DFT results

PBE gives ordered W$_{0.5}$Mo$_{0.5}$O$_{3}$ in P4mm, no. 99 a lattice constant a of 5.313 angstrom, a calculated density of 5.382 g/cm³ and an average nearest-neighbor distance of 1.815 angstrom.
Experimentally, unstrained MnTiO3 (R-3) has a volume of 10.89 Å³/atom (diffraction). rigid-ion Morse (force field) predicts that pyrophanite (MnTiO3) in R-3 (-1.5% biaxial strain in the (0001) plane) has a volume of 11.0 Å3/atom.
PBEsol gives Ga2PSb in R3m (at 8 GPa) a lowest zone-centre optic mode frequency (negative when imaginary) of 38.20 cm-1.
PET-OMat-S (machine-learned potential) gives Hf2ZrTiO8 in Cmmm a volume of 12.3 Å3/atom.
r²SCAN gives Hf3ZrO8 in P-4m2 a m$_{e}$* of 1.07 mₑ.
r²SCAN predicts that Cd$_{4}$SSe$_{2}$Te in Pm, no. 6 ((001) plane strained biaxially by +1%) has a lattice constant a of 7.204 angstrom, a b-axis lattice constant of 4.413 angstrom, a c of 7.488 angstrom, a calculated density of 5.352 g/cm³, an average nearest-neighbor distance of 2.632 angstrom and a shortest Se–X distance (X in the first shell) of 2.633 angstrom.
LDA gives NaVSeS in P-6m2 a stiffness matrix element C33 of 147.5 GPa, a stiffness matrix element C44 of 44.68 GPa, a Poisson's ratio (Voigt–Reuss–Hill average) of 0.234, a polycrystalline longitudinal elastic wave velocity v$_{l}$ of 5.686 km s⁻¹, a v$_{t}$ (polycrystal) of 3.353 km s⁻¹ and a Debye temperature from elastic wave velocities of 432.9 K.
PBE predicts that ordered Mg$_{0.5}$Zn$_{0.5}$O in P3m1, no. 156 ((10$\bar{1}$0) plane strained biaxially by +2%) has a c of 5.312 angstrom, a calculated density of 4.033 g/cm³, an average nearest-neighbor distance of 2.006 angstrom, a shortest Zn–X distance (X in the first shell) of 2.020 angstrom, a longest center-to-vertex distance in the Zn coordination polyhedron of 2.024 angstrom and a strain component in the direction normal to (10$\bar{1}$0) of -1.939 %.
PBE predicts that CdHgZn3Te5 in Cm (Cm order with 67% unlike pairs) has a volume of 32.4 Å3/atom.
PBEsol gives Mg$_{4}$Zn$_{3}$O$_{7}$ in R$\bar{3}$m, no. 166 a volume of 9.5 Å3/atom.
PBEsol gives GaSb in I$\bar{4}$m2, no. 119 (uniaxial strain ∥ [110]: -2.25%, transverse dimensions constant) (remark: doubtful) an energy relative to the unstrained structure of 5.284 meV per atom.
PBE+D3 gives 4H-SiC in P63mc (+1.6% uniaxial strain along [1-100]) an energy relative to the unstrained structure of 3.936 meV per atom and a stress along the uniaxial loading direction (positive for tension) of 7.532 GPa.
RPBE predicts that Nb$_{7}$Ni$_{6}$ in R$\bar{3}$m, no. 166 has an average DOS within approximately ±0.4 eV of the Fermi level of 1.073 states/eV per atom.
PBEsol predicts that Ba$_{3}$Ti$_{2}$SnO$_{9}$ in Cmm2, no. 35 (remark: doubtful) has a m$_{e}$* of 1.12 mₑ.
PBE+D3(BJ) predicts that HfSTe in P3m1, no. 156 (uniaxial [11$\bar{2}$0] strain of -2%) has a lattice constant a of 3.725 angstrom, a c of 6.268 angstrom, a calculated density of 7.544 g/cm³, an average nearest-neighbor distance of 2.638 angstrom, a shortest S–X distance (X in the first shell) of 2.520 angstrom and a longest center-to-vertex distance in the S coordination polyhedron of 2.531 angstrom.
PET-OMat-S (machine-learned potential) gives Mo$_{2}$RuN$_{3}$ in P$\bar{6}$m2, no. 187 a lowest zone-centre optic mode frequency (negative when imaginary) of -195.2 cm-1.
r²SCAN gives Y$_{2}$ScGaN$_{4}$ in R$\bar{3}$m, no. 166 a volume of 12.5 Å3/atom.
PBEsol predicts that wurtzite BN (+1.6% biaxial strain in (11$\bar{2}$0), no Poisson relaxation) has an average nearest-neighbor distance of 1.569 angstrom, a shortest N–X distance (X in the first shell) of 1.569 angstrom and a longest center-to-vertex distance in the N coordination polyhedron of 1.601 angstrom.
r2SCAN+D3(BJ) gives W$_{3}$NbSe$_{2}$Te$_{6}$ in Pm, no. 6 a volume of 24.9 Å3/atom.
PBEsol predicts that GaVO$_{4}$ in Cmmm, no. 65 (at a pressure of 10 GPa) has a volume of 9.4 Å3/atom.
PBE predicts that the lanthanum scandium tantalum oxide LaScTa2O8 in C2, monoclinic (using the LaYTa2O8 cell parameters) (remark: doubtful) has a hole effective mass (harmonic mean over directions) of 2.086 mₑ.
PBEsol gives monoclinic ZrO2 in P21/c (remark: doubtful) a hole effective mass (harmonic mean over directions) of 2.677 mₑ.
PET-OMAD-S (machine-learned potential) predicts that Ba2TiZrO6 in P4/mmm (-2% uniaxial strain along [100]) has a volume of 13.4 Å3/atom.
GW (G0W0 from LDA) predicts that SnGeO4 in Cmmm has a calculated E$_{g}$ of 2.86 eV.
rigid-ion Morse (force field) gives Sr$_{2}$TiSnO$_{6}$ in P4mm, no. 99 ((001) plane strained biaxially by +2.25%) (remark: doubtful) an energy relative to the unstrained structure of 11.20 meV per atom and a ⟨σ$_{∥}$⟩ (tension positive) of 5.982 GPa.
PBE predicts that B$_{2}$NP in R3m, no. 160 ((0001) plane strained biaxially by +2%) has a lowest zone-centre optic mode frequency (negative when imaginary) of 294.7 cm-1.
PBEsol predicts that TiAlN$_{2}$ in Pmmn, no. 59 has an average DOS within approximately ±0.2 eV of the Fermi level of 0.261 states/eV per atom.
PBEsol predicts that vacancy-ordered double perovskite Rb$_{2}$SnBr$_{6}$ (at a pressure of 4 GPa) has a double refraction (n$_{e}$ − n$_{o}$) of 0.000.
PBEsol gives TiGa in P4/mmm, no. 123 (constrained to the MnGa lattice) an average DOS within approximately ±0.2 eV of the Fermi level of 0.599 states/eV per atom and an avg. Fermi velocity v$_{F}$ of 4.739 10⁵ m/s.
PBEsol gives Ti$_{2}$GeO$_{6}$ in C2, no. 5 (remark: doubtful) a calculated minimum direct band gap of 3.866 eV.
r²SCAN predicts that AgAuCuSn in P3m1, no. 156 ((0001) plane strained biaxially by -2%) has an average DOS within approximately ±0.2 eV of the Fermi level of 0.394 states/eV per atom, an avg. Fermi velocity v$_{F}$ of 9.380 10⁵ m/s and a ⟨σ$_{∥}$⟩ (tension positive) of -2.244 GPa.
PBEsol predicts that Al5BN6 in P3m1 (at 7.5 GPa) has a calculated minimum direct band gap of 4.428 eV.